When zinc blende boron phosphide (ε_[111] = -1%, uniaxial) is calculated with GFN1-xTB (tight binding), the atomic volume is 11.9 A^3/atom. When unstrained BP (F-43m) is measured, the volume is 11.77 Å³/atom (diffraction).

We ran rigid-ion Morse (force field) on Sr3Ni2O5 [Immm] (-2.4% (100) biaxial strain) (remark: doubtful: it relaxed to a cell whose proportions differ from the given one's by over 8%) and found that its atomic volume is 14.1 A^3/atom.

We ran GGA-PBE on Cu (copper) [Fm-3m] and found that its atomic volume is 12.0 A^3/atom. Measurements on it find a volume of 11.81 Å³/atom (diffraction).

When Zr3NbC4 [R-3m] (-1% biaxial strain in the (0001) plane) is calculated with PET-OMat-S (machine-learned potential), the atomic volume is 12.4 A^3/atom.

When Mn2AuPd [Pmmm] is calculated with GGA-PBE, the atomic volume is 15.2 A^3/atom.

We ran GGA-PBE on wurtzite InN [P63mc] and found that its atomic volume is 16.0 A^3/atom. When InN (P63mc) is measured, the volume is 15.39 Å³/atom (diffraction).

When ordered Ga0.5Al0.5P0.25As0.75 [Cm] (ε_[100] = -2%, uniaxial) is calculated with r²SCAN, the atomic volume is 21.9 A^3/atom.

We ran PET-OMAD-S (machine-learned potential) on TaNiAl2 [I4/mmm] (at 3 GPa) (remark: doubtful: it relaxed to a cell whose proportions differ from the given one's by over 8%) and found that its atomic volume is 14.4 A^3/atom.

We ran PBEsol+U on Cu2CdSnO4 [C2/m] (+1% (001) biaxial strain) and found that its atomic volume is 13.9 A^3/atom.

When ordered InTe0.25Se0.5S0.25 [Fmm2] is calculated with PET-OMAD-S (machine-learned potential), the atomic volume is 27.0 A^3/atom.

When Rb2CaV4O12 [I-4] is calculated with PBE+U, the atomic volume is 18.9 A^3/atom.

When Mo3VS8 [Pmm2] (-0.5% biaxial strain in the (010) plane) is calculated with GFN1-xTB (tight binding) (remark: doubtful: it relaxed to a cell whose proportions differ from the given one's by over 8%), the atomic volume is 17.0 A^3/atom.

When SO3 (sulphur trioxide) [R-3c] is calculated with CHGNet 0.3.0 (machine-learned potential), the atomic volume is 8.1 A^3/atom. In experiments on SO3 (Pna21), the volume is 14.34 Å³/atom (diffraction).

We ran r2SCAN+rVV10 on GeSnN2 [R-3m] (at 7.5 GPa) and found that its atomic volume is 12.3 A^3/atom.

We ran CHGNet 0.3.0 (machine-learned potential) on ordered CuIn0.5Ga0.5Se2 [I-4] (-1.5% (100) biaxial strain) and found that its atomic volume is 23.8 A^3/atom.

When CaMnTe2 [C2/m] is calculated with GGA-PBE, the atomic volume is 28.5 A^3/atom.